## Li2AlMoO4 (P2/c)
r2SCAN+U results
largest site-resolved magnetic moment: 1.47 μ_B
volume magnetization μ0M: 0.00 T
lowest energy among non-FM spin configurations, referenced to FM: -692 meV per magnetic atom

## LiCoSbO4 (P4_122)
r2SCAN+U results
mass per unit volume: 5.36 g/cm3
decomposition energy ΔEd (compound minus competing phases): 5 meV per atom

## LaPtAl (P2_13)
r2SCAN meta-GGA results
average volume per atom: 24.2 A^3/atom

## trivanadium heptoxide (P1)
r2SCAN+U results
largest site-resolved magnetic moment: 0.65 μ_B
volume magnetization μ0M: 0.00 T
lowest energy among non-FM spin configurations, referenced to FM: -2 meV per magnetic atom

## Co5Be4Si (P4/m)
r2SCAN meta-GGA results
compression modulus: 227 GPa

## FeGeO3 (P1)
r2SCAN+U results
largest site-resolved magnetic moment: 3.42 μ_B
volume magnetization μ0M: 0.00 T
lowest energy among non-FM spin configurations, referenced to FM: -5 meV per magnetic atom

## CsTlBr3 (Fm-3m)
HSEsol results
theoretical min. direct gap: 1.69 eV
theoretical band-gap energy (incl. SOC): 0.85 eV
mass per unit volume: 4.98 g/cm3
decomposition energy ΔEd (compound minus competing phases): 13 meV per atom

## ordered PtCd0.5Zn0.5 (P4/mmm)
r2SCAN meta-GGA results
mass per unit volume: 15.06 g/cm3
cohesive energy: 3.94 eV/atom
electronic DOS g(EF): 0.24 per eV per atom

## Li2NbH7 (Amm2)
r2SCAN meta-GGA results
mass per unit volume: 2.04 g/cm3
decomposition energy ΔEd (compound minus competing phases): 47 meV per atom
cohesive energy: 2.85 eV/atom

## Sr2FeAlO5 (Ima2)
r2SCAN+U results
mass per unit volume: 4.88 g/cm3

## LaAcFe2O6 (R-3)
r2SCAN+U results
theoretical band gap: 2.72 eV

## K2CdSnTe4 (I-42m)
r2SCAN+rVV10 results
formation energy per atom: -0.79 eV/atom

## BiTa7O19 (P-6c2)
r2SCAN+rVV10 results
average volume per atom: 12.4 A^3/atom
observed: volume = 12.43 Å³/atom (diffraction)

## Ba2ZnBiN (P2_1/m)
r2SCAN+rVV10 results
net spin moment: 0.00 μ_B/atom

## beryllium azide (I-42d)
r2SCAN meta-GGA results
average volume per atom: 27.7 A^3/atom

## TlSbSe2 (P2_1/m)
DFT (PBE) results
average volume per atom: 29.9 A^3/atom
observed: TlSbSe2 (Cmmm): volume = 28.21 Å³/atom (diffraction)

## lithium gallium selenide (I-42d)
HSEsol results
net spin moment: 0.00 μ_B/atom

## chlorargyrite (silver chloride)
DD-RSH-CAM with spin-orbit coupling results
offset of the lowest direct gap above the band gap calculated with DD-RSH-CAM: 2.01 eV

## AlRuO4 (C2/m)
r2SCAN+rVV10 results
net spin moment: 0.00 μ_B/atom

## LiCoP3O9 (P2_12_12_1)
r2SCAN+U results
mass per unit volume: 3.26 g/cm3
decomposition energy ΔEd (compound minus competing phases): -11 meV per atom

## InCrO3 (R3c)
DFT (PBEsol) results
largest site-resolved magnetic moment: 2.32 μ_B
volume magnetization μ0M: 0.00 T
lowest energy among non-FM spin configurations, referenced to FM: -5 meV per magnetic atom
observed: InCrO3 (Pnma): ordered moment = 2.5 μB (for Cr, 1.5 K, neutron powder diffraction)

## LiN (Immm)
r2SCAN meta-GGA results
mass per unit volume: 1.95 g/cm3
decomposition energy ΔEd (compound minus competing phases): -42 meV per atom
cohesive energy: 3.57 eV/atom
electronic DOS g(EF): 0.18 per eV per atom

## Mo2MnCo2Ga (R-3m)
r2SCAN meta-GGA results
formation energy per atom: -0.01 eV/atom

## BaPd3As2 (P6/mmm)
r2SCAN meta-GGA results
average volume per atom: 20.3 A^3/atom

## K3Bi2O2F5 (I4/mmm)
Slack's formula on r2SCAN's elastic constants results
lattice thermal conductivity at 300 K from the Slack model: 1.6 W/m·K

## CsLuZnTe3 (Cmcm)
HSE06 hybrid DFT results
theoretical min. direct gap: 2.13 eV

## Rb2HfBr6 (P-3m1)
r2SCAN+rVV10 results
mass per unit volume: 4.70 g/cm3
decomposition energy ΔEd (compound minus competing phases): 17 meV per atom
cohesive energy: 3.76 eV/atom

## RbVO2 (I-42d)
r2SCAN+U results
average volume per atom: 17.0 A^3/atom

## silver metaborate (P2_1/c)
r2SCAN+rVV10 results
compression modulus: 63 GPa

## PtSbTe (P213)
r2SCAN+rVV10 results
net spin moment: 0.00 μ_B/atom

## Ta2MoOs (Fm-3m)
DFT (PBEsol) results
mass per unit volume: 16.87 g/cm3
electronic DOS g(EF): 0.277 per eV per atom

## Be2PN3 (Cc)
r2SCAN meta-GGA results
mass per unit volume: 3.24 g/cm3
cohesive energy: 5.39 eV/atom